Computed values

Formula; Symmetry; System; Functional; Remark; Result; experiment
Mg2Hg3Zn2Te7; R3m; -; SevenNet-0 (machine-learned potential); -; formation energy from the elements -0.47 eV/atom; -
ordered CdGeSb1.5P0.5; C2; using the Zn2Ge2Sb3P cell parameters; r2SCAN-L; -; calculated min. direct gap 0.471 eV; -
HfS6TaZr; -; ultrathin sheet, -1.2% equibiaxial in-plane strain; GGA-PBEsol; -; "DOS within ~0.2 eV of EF 0.287 states/eV per atom; strain energy 3.641 meV/atom; average in-plane stress (tensile positive) -1.344 N/m"; -
Mo3Nb3Ru2; Immm; -; HSE; -; cell volume per atom 15.7 Å³ per atom; -
Nb; -; uniaxial strain ε = -3% along [001]; GGA-PBEsol; -; cell volume per atom 17.4 Å³ per atom; unstrained Nb (Im-3m): volume = 18.56 Å³/atom (diffraction)
bcc Fe; -; -; OFR2; -; cell volume per atom 10.9 Å³ per atom; volume = 11.78 Å³/atom (diffraction)
C5H4N2O3S2; P-1; -2.4% biaxial strain in the (001) plane; r2SCAN+D3(BJ); -; cell volume per atom 10.6 Å³ per atom; unstrained C5H4N2O3S2 (P-1): volume = 11.38 Å³/atom (293 K, diffraction)
HfTa3V4; Cmmm; -; MACE-MPA-0 (machine-learned potential); -; bulk modulus B0 145 GPa; -
Eu2AgAuAs2; P-6m2; +2% uniaxial strain along [1-100]; MACE-MPA-0 (machine-learned potential); -; "strain energy 2.167 meV/atom; σ (uniaxial, tension positive) 1.414 GPa"; -
AuO2P; Pm; -; r2SCAN+D3(BJ); -; "shear modulus (VRH average) 29.12 GPa; polycrystalline Young's modulus (Hill) 73.64 GPa; Poisson's ratio νH in the Hill approximation 0.264"; -
MgMnSe2; P-4m2; +1% isotropic strain within the (001) plane; GGA-PBEsol; -; magnetization M 1.25 Bohr magnetons per atom; -
PRe3; I-4; -; HSE; doubtful: it includes the strain energy of another functional's geometry; formation energy from the elements -0.10 eV/atom; -